First-principles data

Ta₂NbCo₉ intermetallic (P3̄m1, No. 164), +2% biaxial strain in the (10-10) plane, other dimensions held; PET-MAD-S 1.6 (machine-learned potential); energy relative to the unstrained cell 15.75 meV/atom; mean in-plane stress, positive in tension 10.41 GPa
SiGe (P6̄m2, No. 187), +1.6% biaxial strain in the (0001) plane, other dimensions held; GFN1-xTB (tight binding); energy relative to the unstrained cell 6.465 meV/atom; mean in-plane stress, positive in tension 2.671 GPa
Ge₅SiP₆, two-dimensional structure, +1.2% biaxial strain in its plane; DFT (PBEsol); mean distance to the nearest neighbour 2.336 Å; height between the outermost atoms 4.824 Å; shortest distance from P to its first shell of neighbours 2.260 Å; longest distance from P to its first shell of neighbours 2.386 Å
Ruddlesden-Popper Sr2SnO4 (I4/mmm), at 4 GPa; DFT (PBE); lattice constant a 4.067 Å; lattice constant c 12.59 Å; density 5.709 g/cm³; mean distance to the nearest neighbour 2.143 Å; mean distance from the Sn site to its 6 nearest neighbours 2.047 Å [experiment: Sr2SnO4 (I4/mmm) at ambient pressure: a = 4.053, c = 12.6 Å (powder XRD)]
Hg₂SSe (P3m1, No. 156); LDA (VWN); calculated band gap 0.00 eV
CoIr intermetallic (P6₃/mmc, No. 194); DFT (PBE) (remark: not the ground state); density of states within about 0.2 eV of the Fermi level 1.412 states/eV per atom; mean Fermi velocity 3.096 10⁵ m/s; spin polarisation near the Fermi level -13.73 %; largest spin moment on one atom 1.528 μB; Drude plasma energy (mean over directions) 6.189 eV; Drude plasma energy (in the basal plane) 6.380 eV
nickel silicide (NiSi) (Pmmn, No. 59), +2.4% biaxial strain in the (100) plane; PET-MAD-S 1.6 (machine-learned potential); volume 11.4 Å³/atom [experiment: unstrained NiSi (Pnma): volume 12.10 Å³/atom (diffraction)]
W3Al (Pm-3n); DFT (PBEsol); density of states within about 0.2 eV of the Fermi level 0.411 states/eV per atom
Zr2Ni (I4/mcm), at 4.5 GPa; DFT (PBEsol); lattice constant a 6.361 Å; lattice constant c 5.078 Å; density 7.795 g/cm³; mean distance to the nearest neighbour 2.646 Å; shortest distance from Ni to its first shell of neighbours 2.539 Å; longest distance from Ni to its first shell of neighbours 2.700 Å [experiment: Zr2Ni (CuAl2 (C16) type, I4/mcm) at ambient pressure: a = 6.483, c = 5.267 Å (298 K); Zr2Ni (I4/mcm) at ambient pressure: density 7.234 g/cm³ (single crystal, 293 K)]
Pb₂SiGe₃ (Cm, No. 8), +2.4% uniaxial strain along [001]; PET-OMat-S (machine-learned potential); energy relative to the unstrained cell 2.388 meV/atom; uniaxial stress, positive in tension 1.101 GPa
TaNb₄CN₄ (P3m1, No. 156), +6.75% shear strain between [11-20] and [0001]; DFT (PBE); calculated band gap 0.00 eV
CaHgOS (P6₃mc, No. 186); SevenNet-0 (machine-learned potential); formation energy -1.41 eV/atom
GeSi₃O₈ (R3m, No. 160); DFT (PBE); volume 18.2 Å³/atom
Mg2CuGeO4 (Cm), +1.5% uniaxial strain along [001], other dimensions held; DFT-LDA; calculated band gap 0.00 eV
scandium lanthanum nitride (Sc₃LaN) (Pm3̄m, No. 221); WC (remark: without LO-TO splitting); highest zone-center phonon 297 cm-1
niobium aluminum telluride (Nb₄AlTe₈) (F4̄3m, No. 216), -1.5% biaxial strain in the (111) plane; optB88-vdW; volume 27.6 Å³/atom
tetragonal HfO₂, at 4 GPa; DFT-LDA (remark: without LO-TO splitting); highest zone-center phonon 688 cm-1 [experiment: HfO2 (monoclinic, P21/c) at ambient pressure: highest zone-centre phonon 774 cm⁻¹ (highest Raman-active mode, Raman spectroscopy)]
strontium hafnium ruthenium oxide (Sr₃HfRuO₇) (I4mm, No. 107); MACE-MPA-0 (machine-learned potential); volume 14.3 Å³/atom
vacancy-ordered double perovskite Cs2SnCl6 (Fm-3m), -2% biaxial strain in the (001) plane; HSE06@PBE; calculated band gap 3.86 eV [experiment: unstrained Cs2SnCl6 (vacancy-ordered double perovskite, Fm-3m): band gap 3.9 eV]
YSc2InN4 (Pmm2), +2% biaxial strain in the (001) plane; r2SCAN meta-GGA; electron effective mass 0.32 m_e
PbSO3 (P21/m), -1% uniaxial strain along [001]; DFT (PBEsol); longest distance from S to its first shell of neighbours 1.543 Å; mean transverse strain 0.238 %
Cd₂Zn₃S₃Se₂ (R3m, No. 160); r2SCAN meta-GGA; lattice constant a 4.018 Å; lattice constant c 49.60 Å; density 4.849 g/cm³; mean distance to the nearest neighbour 2.390 Å; shortest distance from Cd to its first shell of neighbours 2.514 Å; longest distance from Cd to its first shell of neighbours 2.643 Å
Cd₃SeTe₂ (P3m1, No. 156), at 1.5 GPa; DFT-LDA; volume 30.3 Å³/atom
TiVO4 (Pc), +1.5% biaxial strain in the (001) plane; DFT (PBE); volume 10.7 Å³/atom
V3Ag2GaO8 (C2/m); PBE+U; formation energy -1.90 eV/atom
titanium cobalt silicide (TiCoSi) (P6̄2m, No. 189), -2.4% biaxial strain in the (11-20) plane; PET-OMat-S (machine-learned potential); energy relative to the unstrained cell 15.15 meV/atom; mean in-plane stress, positive in tension -8.044 GPa
SnSi₂CGe₂ (Imm2, No. 44); optB86b-vdW (remark: doubtful: it includes the strain energy of another functional's geometry); formation energy 0.36 eV/atom
indium aluminum arsenide (In₂Al₃As₅) (R3m, No. 160); PBE+D3(BJ); calculated band gap 0.72 eV
HfZr2S6 (Immm); MACE-MPA-0 (machine-learned potential); lowest optical phonon at the zone centre (negative if imaginary) 11.37 cm⁻¹
HfVO4 (I41md); PET-OMat-S (machine-learned potential); shear modulus (Hill average) 97.99 GPa; Young's modulus (Hill average) 254.4 GPa; elastic constant C11 433.2 GPa; elastic constant C12 35.44 GPa; elastic constant C13 147.4 GPa; elastic constant C33 365.9 GPa
cadmium mercury selenide (CdHgSe₂) (P4̄m2, No. 115); DFT (PBEsol); lattice constant a 4.331 Å; lattice constant c 6.105 Å; density 6.829 g/cm³; mean distance to the nearest neighbour 2.644 Å
Ru2GeSi (P21), +1.5% biaxial strain in the (001) plane, other dimensions held; PET-OMat-S (machine-learned potential) (remark: without LO-TO splitting); highest zone-center phonon 397 cm-1